First-principles data

Compound	Space group	Case	measured	Theory	Remark	Result
D03 Mg3Y	Fm-3m	neutral Y monovacancy (VY), periodic cell with 32 atoms	-	DFT (r2SCAN)	-	density of states within about 0.4 eV of the Fermi level 0.449 states/eV per atom
Nb2WMo8	C2/m	(110) surface, 9.3-Å-thick slab	-	DFT-PBEsol	-	density of states within about 0.2 eV of the Fermi level 0.889 states/eV per atom
NiAs-type NiPo	-	(10-10) surface, 7.2-Å-thick slab	-	HSE12s	-	theoretical band gap 0.00 eV
Cu8Se	I4/mmm	-	-	hybrid DFT (HSE06)	-	theoretical band gap 0.00 eV
Zn14FeS6Se9	P1	-	-	DFT-PBEsol	-	largest spin moment on one atom 3.138 μB
ThCr2Si2-type BaRh2As2	-	(101) surface, 3.8-Å-thick slab	-	WC	-	work function 4.00 eV
NbRu4CuAl4	Amm2	neutral Ru-on-Al antisite (next to 6 Al, 2 Cu and 6 Ru), 40-atom cell	-	DFT (r2SCAN)	-	density of states within about 0.4 eV of the Fermi level 0.350 states/eV per atom
Ge	P43212	Ag substituting for Ge (site 1 of 2), 1 in 48	-	hybrid DFT (HSE06)	doubtful: it includes the strain energy of another functional's geometry	substitution energy 2.06 eV
Nb4Ir4Ga2BiSb	I-4	-	-	hybrid DFT (HSE06)	-	theoretical band gap 1.04 eV
InTe	Pnnm	-	InTe (I4/mcm): formation enthalpy = -17.2 kcal/mol (298 K)	WC	doubtful: it includes the strain energy of another functional's geometry	formation energy -0.28 eV/atom
BaSrCdAs2	Cmc21	-	-	DFT (r2SCAN)	-	volume 30.6 Å³/atom
PtAu4Cu5	P4/mmm	(110) surface, 7.9-Å-thick slab	-	PET-MAD-S 1.6 (machine-learned potential)	-	surface energy 1.45 J/m2
Sc2Ru3In	Cmmm	(100) surface, 6.6-Å-thick slab	-	DFT-PBEsol	-	density of states within about 0.2 eV of the Fermi level 1.255 states/eV per atom
MgZn6O7	Cm	-	-	DFT (r2SCAN)	-	lattice constant a 14.01 Å; lattice constant b 3.224 Å; lattice constant c 7.882 Å
rock salt CdTe	Fm-3m	-	CdTe (F-43m): volume = 34.01 Å³/atom (diffraction)	PET-OMat-S (machine-learned potential)	-	volume 28.9 Å³/atom
Sn2TiS4Se2	C2/m	-	-	rVV10	-	bulk modulus 37 GPa
Sn6CGe5	P1	substitutional Si impurity at the Ge site (SiGe) (site 5 of 5), substitution level 1/10	-	DFT (r2SCAN)	-	density of states within about 0.4 eV of the Fermi level 0.156 states/eV per atom
CaGa4	I4/mmm	substitutional La impurity at the Ca site (LaCa), substitution level 1/9	-	DFT (LDA)	doubtful: it includes the strain energy of another functional's geometry	substitution energy -0.65 eV
Rb3K2CuAs2	R-3m	-	-	HISS	-	volume 33.1 Å³/atom
InGaS3	Cmc2_1	-	-	DFT (LDA)	-	median energy of the optical transitions 5.281 eV
Y5InSe4	I4/m	neutral antisite In on the Y sublattice (InY) (next to 2 In and 4 Se), periodic cell with 30 atoms	-	DFT-PBEsol	-	density of states within about 0.4 eV of the Fermi level 0.377 states/eV per atom
Ca6NiAs2	P-62m	neutral Ca monovacancy (VCa) (11-fold site), periodic cell with 27 atoms	-	DFT (r2SCAN)	-	mean outward shift of the defect site's first shell of neighbours -0.059 Å; largest shift of a host atom 0.604 Å
SrPd2GaSi	P4/nmm	-	-	DFT (r2SCAN)	-	lattice constant a 4.356 Å; lattice constant c 10.10 Å; density 6.903 g/cm³; mean distance to the nearest neighbour 2.652 Å; shortest distance between two atoms 2.453 Å
super-Cmcm InSb	-	substitutional Ru impurity at the In site (RuIn) (site 1 of 2), substitution level 1/12	-	PET-OMAD-S (machine-learned potential)	doubtful	substitution energy 1.01 eV